First-principles data

## Ga<sub>6</sub>SbPSe<sub>4</sub> (#12)
PBE results
density: 5.829 g/cm³
mean distance to the nearest neighbour: 2.650 Å
lattice constant a: 13.10 Å
lattice constant b: 3.855 Å
lattice constant c: 10.95 Å
β of the conventional cell: 114.0 °

## CuNiBC (#38)
PBEsol results
density: 7.239 g/cm³
mean distance to the nearest neighbour: 1.823 Å
lattice constant a: 2.730 Å
lattice constant b: 3.376 Å
lattice constant c: 7.220 Å
mean distance from the Ni site to its 7 nearest neighbours: 2.244 Å

## Sn2SSe (P4/mmm)
PBEsol results
density: 5.769 g/cm³
mean distance to the nearest neighbour: 2.927 Å
lattice constant a: 4.139 Å
lattice constant c: 5.854 Å
mean distance from the Sn site to its 6 nearest neighbours: 2.927 Å

## Ti<sub>2</sub>SrSi<sub>2</sub> (#99)
PBE results
density: 2.916 g/cm³
mean distance to the nearest neighbour: 2.621 Å
lattice constant a: 4.447 Å
lattice constant c: 6.897 Å
mean distance from the Ti site to its 4 nearest neighbours: 2.533 Å

## TaAl2 (Cmmm)
PBEsol results
density: 8.191 g/cm³
mean distance to the nearest neighbour: 2.724 Å
lattice constant a: 3.911 Å
lattice constant b: 12.26 Å
lattice constant c: 3.974 Å
mean distance from the Al site to its 12 nearest neighbours: 2.821 Å

## Zr<sub>2</sub>HfGeO<sub>8</sub> (#166)
PBEsol results
density: 7.505 g/cm³
mean distance to the nearest neighbour: 2.120 Å
lattice constant a: 3.536 Å
lattice constant c: 34.42 Å
mean distance from the Ge site to its 8 nearest neighbours: 2.096 Å

## B2 PdBe (#221)
PBE results
density: 8.466 g/cm³
mean distance to the nearest neighbour: 2.450 Å
lattice constant a: 2.829 Å
mean distance from the Be site to its 8 nearest neighbours: 2.450 Å
expt.: density = 8.54 g/cm³ (X-ray density), a = 2.813 Å (CsCl type)

## GeSn5N8 (F-43m)
PBEsol results
density: 7.290 g/cm³
mean distance to the nearest neighbour: 2.055 Å
lattice constant a: 8.917 Å
mean distance from the Sn site to its first shell of neighbours: 2.165 Å

## wurtzite gallium arsenide (#186)
PBEsol results
density: 5.219 g/cm³
mean distance to the nearest neighbour: 2.461 Å
lattice constant a: 4.011 Å
lattice constant c: 6.607 Å
shortest distance from Ga to another atom: 2.461 Å
expt.: a = 3.989, c = 6.564 Å (powder); GaAs (cubic, F-43m): density = 5.32 g/cm³ (298 K)

## IrCu5Al6 (Pmmm)
r2SCAN results
density: 7.154 g/cm³
mean distance to the nearest neighbour: 2.554 Å
mean distance from the Ir site to its 14 nearest neighbours: 2.743 Å

## InTaScC (#164), P3m1 ordered phase, 0% dissimilar pairs
PBEsol results
density: 8.871 g/cm³
mean distance to the nearest neighbour: 2.419 Å

## Sn2ZnTe3 (P-3m1)
PBE results
density: 6.428 g/cm³
mean distance to the nearest neighbour: 3.055 Å
lattice constant a: 4.372 Å
lattice constant c: 10.70 Å
mean distance from the Zn site to its 6 nearest neighbours: 2.952 Å

## CuAu-ordered Ga2SbAs (P-4m2)
r2SCAN results
density: 5.424 g/cm³
mean distance to the nearest neighbour: 2.529 Å
lattice constant a: 4.174 Å
lattice constant c: 5.906 Å
mean distance from the Sb site to its 4 nearest neighbours: 2.616 Å

## NbScSr<sub>2</sub>O<sub>6</sub> (#123)
PBEsol results
density: 5.155 g/cm³
mean distance to the nearest neighbour: 2.127 Å
lattice constant a: 4.032 Å
lattice constant c: 8.108 Å
mean distance from the Sc site to its 6 nearest neighbours: 2.052 Å

## Rb2CdSnIBr5 (Pmmm)
PBEsol results
density: 4.229 g/cm³
mean distance to the nearest neighbour: 3.021 Å
lattice constant a: 5.642 Å
lattice constant b: 5.787 Å
lattice constant c: 11.16 Å
mean distance from the Cd site to its 6 nearest neighbours: 2.809 Å

## ReTaS<sub>3</sub>Se (#156)
PBE+D3(BJ) results
density: 8.225 g/cm³
mean distance to the nearest neighbour: 2.446 Å
lattice constant a: 3.277 Å
lattice constant c: 11.77 Å
mean distance from the Re site to its 6 nearest neighbours: 2.456 Å